We ran PBEsol on a V_B[0] center (3-fold site) in CaB2S4 in Cc (periodic cell with 42 atoms) (remark: doubtful: the result may have an error that comes from the set-up or the analysis) and found that its maximum spin magnetic moment on a single atom is 0.234 μ_B. We ran HSE06 on a V_Si[0] center (site 4 of 7) in Si13C in Imm2 (C-rich limit, 28-atom supercell) (remark: doubtful: it includes the strain energy of another functional's geometry) and found that its formation energy is 3.92 eV. When Ba2MgZnGe2 in C2/m is calculated with rev-vdW-DF2 (remark: doubtful: it includes the strain energy of another functional's geometry), the formation enthalpy is -0.50 eV per atom. We ran HSE06 on the ScHf5C6 (0 1 0) surface in C2/m (14.7 Å slab) and found that its DOS near EF (about ±0.2 eV) is 0.225 states/eV per atom. When Sc6IrRh3Cu2 in Cm is calculated with r2SCAN, the DOS near EF (about ±0.4 eV) is 0.539 states/eV per atom and the mixing energy relative to Sc3Ir2Cu and Sc3Rh2Cu in the Cmmm structure is -3.461 meV atom⁻¹. When a 2D slab of InSbSe3 in P3m1 (3-layer slab) is calculated with N12-SX, the calculated Eg (direct) is 0.862 eV. In the lab, bulk InSbSe3 (Pnma) shows a band gap of 0.92 eV (optical measurement). When InGa3Al8As12 in Cm is calculated with HSE06, the hole conductivity effective mass (directional harmonic mean) is 0.218 mₑ. We ran revM06 on delafossite LaCuO2 in R-3m and found that its calculated largest energy gap near the Fermi level is 5.715 eV and its calculated electronic gap between occupied and empty levels is 5.715 eV. We ran HSE06 on Pb6Se5 in C2/m and found that its DOS near EF (about ±0.4 eV) is 0.134 states/eV per atom. When the BeCdSe2 (0 1 0) surface in Pmc2_1 (7.0 Å slab) is calculated with SCAN+rVV10, the valence band maximum below the vacuum level is 5.77 eV. We ran optB88-vdW on Ta2Nb2V3C7 in R-3m and found that its DOS near EF (about ±0.4 eV) is 0.485 states/eV per atom. When WCo2Pt in I-4m2 is calculated with PBEsol+SOC, the net magnetization is 0.36 μB/atom. When the Bi2O3 (0 1 0) surface in Pbcn (5.2 Å slab) is calculated with LDA (remark: doubtful: it includes the strain energy of another functional's geometry), the E_surf is 0.37 J/m². When Co substituting for Mn (next to 2 Fe and 6 Mn) in Mn3Fe4 in Fmm2 (8.33% Co) is calculated with r2SCAN (remark: doubtful), the DOS near EF (about ±0.4 eV) is 0.774 states/eV per atom, the spin polarisation of the electronic states near the Fermi level is 18.36 %, the net spin magnetic moment per cell is 49.75 μ_B and the maximum spin magnetic moment on a single atom is 2.910 μ_B. We ran optB86b-vdW on Hf2ZrC2N in P3m1 and found that its DOS near EF (about ±0.4 eV) is 0.179 states/eV per atom. We ran HSE06 on the VNiGe (1 1 0) surface in P2_1/m (11.3 Å slab) and found that its workfunction is 4.14 eV. When a Si_Al center (site 3 of 6) in GaAl3N3P in Cm (on 1 of 12 sublattice sites) is calculated with r2SCAN, the ΔE_sub is 2.54 eV. When a C_Ge[0] center (site 1 of 4) in Ge2Si3C2 in Cm (periodic cell with 42 atoms) is calculated with LDA, the DOS near EF (about ±0.4 eV) is 0.118 states/eV per atom. When a Pd_Cu center in TiCu2 in Fd-3m (on 1 of 16 sublattice sites) is calculated with optB86b-vdW, the DOS near EF (about ±0.4 eV) is 1.097 states/eV per atom, the spin polarisation of the electronic states near the Fermi level is 32.90 %, the net spin magnetic moment per cell is 13.65 μ_B and the maximum spin magnetic moment on a single atom is 1.105 μ_B. We ran HSE06 on a 2D slab of GeAs2 and found that its calculated largest energy gap near the Fermi level is 1.902 eV and its calculated electronic gap between occupied and empty levels is 1.902 eV. We ran r2SCAN on Mn substituting for Pd in TaPd in P4/nmm (1 in 16) and found that its DOS near EF (about ±0.4 eV) is 0.539 states/eV per atom. We ran HSE06 on a neutral As interstitial in InAl5As6 in C2 (48-atom cell) and found that its maximum atomic displacement in the host lattice is 1.261 Å. We ran r2SCAN on As substituting for S (site 5 of 7) in HfSn3S7Se in Cm (1 in 14) and found that its net spin magnetic moment per cell is 1 μ_B and its maximum spin magnetic moment on a single atom is 0.433 μ_B. When the Ag2Te3 (0 1 0) surface in Immm (4.3 Å slab) is calculated with PET-OMAD-S (machine-learned potential), the E_surf is 0.49 J/m².